DFT results

Calculations on KNaO (space group P4/nmm) with r2SCAN+rVV10 yield an atomic volume of 15.9 Å³/atom.
Calculations on the Nb<sub>5</sub>Ga<sub>4</sub>(10-10) surface (space group P6<sub>3</sub>/mcm) with r²SCAN yield an E<sub>surf</sub> of 2.03 J/m2.
With GGA-PBE, we obtain for Ba<sub>3</sub>Ta<sub>5</sub>N<sub>10</sub> (space group C2/m) a total magnetic moment per atom of 0.00 Bohr magnetons per atom.
Calculations on the (110) face of Mo (molybdenum) with GGA-PBE yield an E<sub>surf</sub> of 2.83 J/m2. Experiment gives Mo (Im-3m) a mean surface energy of 3 J/m².
With GGA-PBEsol, we obtain for a heterojunction of AlAs on Ga<sub>3</sub>InAs<sub>3</sub>Sb (strain −1.5%) with anion-first stacking and aluminum–phosphorus atom pairs a magnitude of the barrier strain of 2.03 %.
Calculations on NaRh<sub>2</sub>ZnSb (space group I4/mmm) with r2SCAN+rVV10 yield an atomic volume of 18.0 Å³/atom.
With GGA-PBE, we obtain for the CuSb<sub>2</sub>Se<sub>4</sub>(0001) surface (space group P-3m1) a work function of 5.13 eV.
With r²SCAN, we obtain for ordered K<sub>0.2</sub>Na<sub>0.8</sub>Cl (space group R-3m) an electronic dielectric permittivity ε<sub>el</sub> (r2SCAN meta-GGA) of 2.39.
With r2SCAN+rVV10, we obtain for B2 VRu (space group Pm-3m) a largest local moment of 0.90 μ_B, a magnetisation μ<sub>0M</sub> of 0.34 T, a magnitude of the spin polarization at the Fermi level of 69 % and an energetic preference for ferromagnetism over the lowest-lying alternative ordering of 41 meV per magnetic atom.
Calculations on GaP, doped with 10^17.2 cm⁻³ Be, grown at 800 °C with anion share 0.35 with HSE (33% exact exchange) with charged-cell correction yield an acceptor energy level of 0.0392 eV.
Calculations on the BaAu(010) surface (space group Cmcm) with GGA-PBE yield a work function of 2.12 eV.
Calculations on RbAu4Sn5 (space group P-6m2) with r²SCAN yield a crystal density of 9.08 g/cm³, a cohesive energy per atom of 3.25 eV per atom and a total DOS at the Fermi energy of 0.324 per eV per atom.
Calculations on SrCu (space group P6<sub>3</sub>/mmc) with r2SCAN+rVV10 yield a calculated band-gap energy of 0.00 eV.
With r2SCAN+rVV10, we obtain for LaLuSi (space group I4/mmm) an E<sub>f</sub> of -0.66 eV per atom.
Calculations on H3CO–Si–Si(O)–Cl dimers with GGA-PBE yield a strain and steric energy of 1.05 eV per dimer.
Calculations on interstitial H in Al4As3P (space group P3m1) with r2SCAN, against HSE06's band edges yield a donor CTL below the CB minimum of 1.38 eV, a H<sub>i</sub> acceptor level above the VBM of 0.97 eV and a depth of the deepest CTL from the closest band edge of 0.97 eV.
Calculations on rock-salt tantalum carbide with GGA-PBE yield an atomic volume of 11.2 Å³/atom. Experimentally, it has a volume of 11.04 Å³/atom (diffraction).
With r²SCAN, we obtain for β-brass (CuZn) (space group Pm-3m) a calculated band-gap energy of 0.00 eV. In the lab, it shows a band gap of 0 eV (metallic, no gap).
Calculations on interstitial O in Ba3ZrO5 (space group P4/mmm) with r²SCAN yield an E<sub>bind</sub> (single O interstitial) of 0.41 eV, a ΔV on adding one O atom of 8.8 Å³ and a M<sub>tot</sub>(host cell + one O atom) − M<sub>tot</sub>(host cell) of 0.00 μ_B.
With r²SCAN, we obtain for orthorhombic Au3Pd2Pr (space group Imm2, No. 44) a crystal density of 13.71 g/cm³, a formation energy with respect to competing phases of -59 meV/atom and a total DOS at the Fermi energy of 0.19 per eV per atom.
With an optimally tuned hybrid with spin-orbit coupling, we obtain for TlCl (space group Pm-3m) a calculated band-gap energy of 2.85 eV. In experiments on TlCl (Pm-3m), the band gap is 3.22 eV (indirect).
Calculations on AcMgSi (space group I4/mmm) with r²SCAN yield a crystal density of 5.74 g/cm³, a formation energy with respect to competing phases of 28 meV/atom, a cohesive energy per atom of 3.79 eV per atom and a total DOS at the Fermi energy of 0.27 per eV per atom.
With r²SCAN, we obtain for tetragonal Li2Rh2U (space group I4/mmm, No. 139) (remark: the magnetic order is undecided) a largest local moment of 1.64 μ_B, a magnetisation μ<sub>0M</sub> of 0.22 T, a magnitude of the spin polarization at the Fermi level of 42 % and an energetic preference for ferromagnetism over the lowest-lying alternative ordering of 1 meV per magnetic atom.
With r²SCAN, we obtain for RbSb(BO3)2 (space group R-3) a calculated E<sub>g</sub>^dir of 4.83 eV.